Benchmark for half-Heusler ZrCoSb (F-43m)

Thermal expansion at 300 K
- lab: 8.8 10⁻⁶/K (polycrystal, 96% dense, 300 to 1073 K, push-rod dilatometer)
- lab: 7.5 10⁻⁶/K (powder, 300 to 1073 K, high-temperature XRD in He)
- calculated, r²SCAN, fully quasi-harmonic: 8 10⁻⁶/K
- calculated, DFT (PBEsol): 7.544 10⁻⁶/K
- calculated, r²SCAN, quasi-harmonic to first order: 7.8 10⁻⁶/K
- calculated, DFT (r2SCAN): 8 10⁻⁶/K

Lattice constant a
- lab: 6.068 Å (half-Heusler)
- calculated, DFT (LDA): 5.974 Å
- calculated, HSEsol: 5.982 Å
- calculated, hybrid DFT (HSE06): 6.029 Å
- calculated, PBE0: 6.028 Å
- calculated, DFT (PBE): 6.097 Å
- calculated, optB86b-vdW: 6.059 Å
- calculated, RPBE: 6.14 Å
- calculated, vdW-DF2: 6.253 Å
- calculated, vdW-DF-cx: 6.032 Å
- calculated, vdW-DF3-opt2: 6.059 Å
- calculated, DFT (PBEsol): 6.024 Å
- calculated, r²SCAN+D4: 6.051 Å
- calculated, PBE+D3: 6.03 Å
- calculated, DFT (r2SCAN): 6.065 Å

Young's modulus
- lab: 207 GPa (sound velocities)
- lab: 201 GPa
- calculated, r²SCAN+rVV10: 221 GPa
- calculated, BLYP: 169 GPa
- calculated, r²SCAN+D3: 225 GPa
- calculated, vdW-DF3-opt2: 203 GPa
- calculated, DFT (PBE): 197 GPa
- calculated, optB86b-vdW: 204 GPa
- calculated, r²SCAN+D4: 220 GPa
- calculated, DFT (PBEsol): 214.3 GPa
- calculated, DFT (r2SCAN): 216 GPa
- calculated, PBE0: 230 GPa
- calculated, B3LYP: 199 GPa
- calculated, revPBE: 191 GPa
- calculated, hybrid DFT (HSE06): 227 GPa
- calculated, DFT (LDA): 225 GPa

Mean speed of sound
- lab: 3.474 km/s (polycrystal, 96% dense, ultrasonic pulse-echo)
- calculated, DFT (r2SCAN): 3.62 km/s

Lattice thermal conductivity at 300 K
- lab: 21 W/(m K) (thermal conductivity, polycrystal, 300 K)
- lab: 19 W/(m K) (thermal conductivity, polycrystal, 295 K)
- lab: 20 W/(m K) (thermal conductivity, polycrystal, 300 K, less the electrons' part)
- lab: 15 W/(m K) (thermal conductivity, 300 K)
- calculated, DFT (PBEsol): 23.75 W/(m K)
- calculated, PET-OMat-S (machine-learned potential): 20.82 W/(m K)
- calculated, Boltzmann equation in r²SCAN: 25.85 W/(m K)
- calculated, DFT (r2SCAN): 25.97 W/(m K)

Transverse speed of sound
- lab: 3.134 km/s (quoted via Li et al. 2015)
- lab: 3.144 km/s (half-Heusler, ceramic)
- calculated, vdW-DF3-opt2: 3.14 km/s
- calculated, DFT (PBEsol): 3.205 km/s
- calculated, vdW-DF2: 2.9 km/s
- calculated, DFT (PBE): 3.14 km/s
- calculated, r²SCAN+rVV10: 3.29 km/s
- calculated, RPBE: 3.1 km/s
- calculated, DFT (r2SCAN): 3.26 km/s
- calculated, PBE+U: 3.14 km/s
- calculated, r²SCAN+D3: 3.3 km/s
- calculated, OFR2: 3.21 km/s
- calculated, MS2: 3.27 km/s
- calculated, BEEF-vdW: 3.11 km/s
- calculated, DFT (LDA): 3.24 km/s
- calculated, revPBE: 3.11 km/s